| formula | symmetry | system | functional | remark | calculated VBM–CBM gap [eV] | observed |
|---|---|---|---|---|---|---|
| zircon-type ScPO4 | I41/amd | -1% biaxial strain in the (001) plane | WC | - | 4.57 | unstrained ScPO4 (I41/amd): band gap = 7.2 eV |
| ordered KCl0.75Br0.25 | R-3m | biaxial ε∥ = +2%, (0001) plane | HSE06 | - | 5.92 | - |
| hexagonal GST147 | P-3m1 | biaxial ε∥ = +1.5%, (0001) plane | HSE06@PBE | doubtful: the step to a band edge, which was taken from another method's bands, may not hold here | 0.19 | GeSb4Te7 (amorphous): optical gap = 0.5 eV (film, optical transmission) |
| RuCu2Al6 | I4/mmm | at 3 GPa | LDA | - | 0.00 | - |